Simulation summary

Within DFT-r2SCAN, TiCu2Si2 (titanium copper silicide) (space group I4/mmm) is found to have a net moment of 0.00 μB/atom.
Within DFT-HSE06, Mg2MnN2 (magnesium manganese nitride) (space group C2/m) is found to have a calculated band gap of 0.18 eV.
Within DFT-r2SCAN, cubic AgIn5S8 is found to have a binding energy of a hydrogen-like donor of 10.36 meV, an orbital radius of a hydrogen-like donor of 52.8 Å and a static permittivity that screens a point charge of 13.2.
Within DFT-HSE06, Ag2S (silver sulfide) (space group Cmcm) is found to have a volume of 22.5 Å³/atom. Experimentally, Ag2S (P21/c) has a volume of 18.90 Å³/atom (diffraction).
Rh2TiTe7 (rhodium titanium telluride) (space group Pmmn) was studied in r²SCAN+D4, where its energy of formation equals -0.47 eV/atom.
Within DFT-r2SCAN, a neutral vacancy on the nitrogen sublattice in Li8Hf3TiN8 (lithium hafnium titanium nitride) (space group Pm) (N-rich) is found to have a defect formation energy of 4.04 eV.
RaPd5 (space group P6/mmm) was studied in DFT-PBEsol, where its bulk modulus equals 119 GPa.
Within DFT-r2SCAN, IrSi (iridium silicide) (space group P2_13) is found to have a density of 13.81 g/cm³, an energy above competing phases of 131 meV/atom, a cohesive energy of 6.50 eV/atom and a states at Fermi level of 0.07 per eV per atom. Experimentally, IrSi (MnP type, Pnma) has a density of 13.067 g/cm³ (X-ray density).
Within DFT-HSE06, Tl3In(PO4)4 (space group P2/m) is found to have a calculated band gap of 2.88 eV.
Within DFT-r2SCAN, the (100) facet of Zr5Pd5Cu2Au8 intermetallic (space group P2/c) is found to have a surface energy of 1.62 J/m2.
LiZr3NiPt2AlSn2 (space group Imm2) was studied in DFT-PBEsol, where its volume equals 18.3 Å³/atom.
LiSrCaMg2AlN4 (space group C2/m) was studied in DFT-r2SCAN, where its energy of formation equals -1.00 eV/atom.
The (110) surface of Cr8Se13 (space group P-1) was studied in RPBE, where its adsorption energy of H by RPBE equals -0.04 eV, its adsorption energy of OH by RPBE equals 0.53 eV and its adsorption energy of H less that of OH by RPBE equals -0.57 eV.
Ta48Ge15Sb (space group P1) was studied in DFT-r2SCAN, where its density equals 14.76 g/cm³, its energy above competing phases equals 62 meV/atom, its cohesive energy equals 7.17 eV/atom and its states at Fermi level equals 0.54 per eV per atom.
Within r²SCAN0, Sr3Y8CrF32 (strontium yttrium chromium fluoride) (space group P1) (remark: the magnetic order is undecided) is found to have a net moment of 0.09 μB/atom.
ZrTaS (zirconium tantalum sulfide) (space group P4/nmm) was studied in DFT-r2SCAN, where its net moment equals 0.00 μB/atom.